When Ag2Li2Cl3Br (space group Pmm2, No. 25) is calculated with MACE-MPA-0 (machine-learned potential), the volume is 21 Å³/atom.
We ran DFT (LDA) on MgPbO2 (space group P4mm, No. 99) and found that its elastic constant C11 is 117.7 GPa, its elastic constant C12 is 94.67 GPa, its elastic constant C13 is 16.62 GPa, its elastic constant C33 is 15.38 GPa and its elastic constant C44 is 0.19 GPa.
When Ca4NSbBr2 (space group I-4m2) (at 1 GPa) is calculated with PBE0@PBE, the computed band gap is 3.0 eV.
We ran DFT-PBEsol on Ti4MgZnS8 (space group F-43m, No. 216) (remark: doubtful) and found that its largest spin moment on one atom is 0.013 μB and its spin polarisation near the Fermi level is 11.41 %.
We ran DFT-PBEsol on a 2D sheet of WReS4 and found that its work function is 5.3 eV.
When Ti4SiC (space group Imma, No. 74) is calculated with DFT-r2SCAN, the computed band gap is 0.0 eV.
When WVN2 (space group P63/mmc, No. 194) (+3.6% strain applied along the [11-20] axis) is calculated with MACE-MPA-0 (machine-learned potential), the energy relative to the unstrained cell is 15.52 meV/atom and the uniaxial stress, positive in tension is 14.07 GPa.
We ran HSE06@PBE on NaI (space group Pm-3m) and found that its computed smallest direct gap is 3.643 eV. Measurements on NaI (Fm-3m) find a band gap of 6.0 eV.
We ran DFT-PBE on LaY (space group P-6m2, No. 187) (at a pressure of 4 GPa) and found that its density of states within about 0.2 eV of the Fermi level is 1.622 states/eV per atom.
We ran DFT-HSE06 on InAlAsSb (space group Pmm2) (+1.2% uniaxial strain along [001]) and found that its computed smallest direct gap is 0.704 eV.
When La2Al3In (space group Pmm2, No. 25) is calculated with PET-OMat-S (machine-learned potential), the volume is 25 Å³/atom.
When Li2CaMgAsPO8 (space group P3, No. 143) is calculated with MACE-MPA-0 (machine-learned potential), the lowest optical phonon at the zone centre (negative if imaginary) is -103.2 cm⁻¹.
We ran PET-MAD-S 1.6 (machine-learned potential) on Ge2BiSb3Se8 (space group C222, No. 21) and found that its formation energy is -0.1 eV/atom.
When SiGe (space group R3m, No. 160) (under biaxial strain of +0.8% in the (0001) plane) is calculated with GFN1-xTB (tight binding) (remark: without LO-TO splitting), the highest zone-center phonon is 398 cm-1. In the lab, Si0.5Ge0.5 (diamond-type random alloy, Fd-3m) shows a highest zone-centre phonon of 490 cm⁻¹ (film, 300 K, Raman scattering).
When Co2RuNi (space group Cmmm, No. 65) is calculated with DFT-PBEsol, the density is 10.31 g/cm³, the mean distance to the nearest neighbour is 2.505 Å, the lattice constant a is 5.010 Å, the lattice constant b is 7.121 Å, the lattice constant c is 2.506 Å and the mean distance from the Ru site to its 12 nearest neighbours is 2.510 Å.
When a 2D sheet of MnClI is calculated with DFT-PBEsol (remark: not the ground state), the magnetic moment is 1.7 μB/atom.